How well do first-principles methods describe C14H22CuN4 (P-1)?

Volume: calculated: rVV10 8.174 Å³/atom; r2SCAN+D3(BJ) 8.096 Å³/atom; r2SCAN+D3(BJ)-ATM 8.2 Å³/atom | measured: 8.91 Å³/atom (173 K, diffraction)